Calculated properties

When tetragonal Ag1 Ni1 (#123) (uniaxial strain ε = +1.2% along [001]) is calculated with CHGNet 0.3.0 (machine-learned potential), the ΔE vs. the undeformed cell is 0.639 meV/atom and the σ_uniaxial (tensile > 0) is 1.286 GPa.
We ran PET-OMat-S (machine-learned potential) on rhombohedral Al1 Nb1 Ru4 Ti2 (#166) (biaxial ε∥ = +0.8%, (112̄0) plane) and found that its ΔE vs. the undeformed cell is 2.213 meV/atom and its direction-averaged in-plane stress σip (positive for tension) is 2.923 GPa.
We ran LDA on monoclinic Ge3 Se3 Sn1 Te1 (#6) and found that its theoretical band gap is 0.43 eV.
When tetragonal Ag2 Lu1 (#139) is calculated with PBE, the lowest zone-center optical phonon frequency (negative if imaginary) is 108.3 cm-1.
We ran PBEsol on wurtzite AlN (#186) (+2.4% (112̄0) biaxial strain, out-of-plane dimension fixed) and found that its ΔE vs. the undeformed cell is 16.97 meV/atom and its direction-averaged in-plane stress σip (positive for tension) is 10.55 GPa.
When orthorhombic P1 V1 Zr1 (#62) (biaxial ε∥ = -0.5%, (100) plane) is calculated with PBEsol, the volume per atom is 14.8 Å³ per atom. As measured, unstrained P1 V1 Zr1 (Pnma) has a volume of 15.39 Å³/atom (diffraction).
When tetragonal Ge1 Li2 O6 W1 (#83) (at the lattice parameters of Li₂PbWO₆) is calculated with PBEsol, the theoretical Eg^dir is 1.212 eV.
When rhombohedral ordered Ge₀.₂Si₀.₈ (#160) is calculated with PBEsol, the directional harmonic mean hole mass ⟨1/mh*⟩⁻¹ is 0.189 mₑ.
We ran GFN1-xTB (tight binding) on 3R-WS₂ (biaxial ε∥ = -0.75%, (0001) plane) and found that its directional harmonic mean hole mass ⟨1/mh*⟩⁻¹ is 0.630 mₑ, its ΔE vs. the undeformed cell is 1.453 meV/atom and its direction-averaged in-plane stress σip (positive for tension) is -1.859 GPa. In experiments on WS2 (single layer, P63/mmc), the hole mass is 0.4 m_e (monolayer, film, 110 K, ARPES).
We ran SevenNet-l3i5 (machine-learned potential) on Fe2PtPd3Ni2 (Pmm2) (+1.6% biaxial strain in the (001) plane, other dimensions held) and found that its ΔE vs. the undeformed cell is 8.344 meV/atom and its direction-averaged in-plane stress σip (positive for tension) is 6.028 GPa.
When MoSeTe (P3m1) (-1.5% biaxial strain in the (0001) plane) is calculated with PET-OMat-S+D3(BJ) (machine-learned potential), the ΔE vs. the undeformed cell is 5.828 meV/atom and the direction-averaged in-plane stress σip (positive for tension) is -2.941 GPa.
We ran PBEsol on α-Bi and found that its volume per atom is 34.4 Å³ per atom. Experiment gives it a volume of 35.07 Å³/atom (78 K, diffraction).
When Ni4Pd (Immm) is calculated with EAM (force field) (remark: without LO-TO splitting), the highest phonon wavenumber at q = 0 (without LO–TO splitting) is 285 cm-1.
We ran PBE0@PBE on orthorhombic Cd2 Mg1 S2 Se2 Zn1 (#42) (uniaxial strain ε = -2.4% along [010]) and found that its theoretical Eg^dir is 2.887 eV.
When rhombohedral Al2 Li3 (#166) (biaxial ε∥ = +3.6%, (112̄0) plane) is calculated with PBE, the volume per atom is 17.2 Å³ per atom.
When Pd (Fm-3m) is calculated with PW91, the volume per atom is 15.4 Å³ per atom. As measured, it has a volume of 14.71 Å³/atom (diffraction).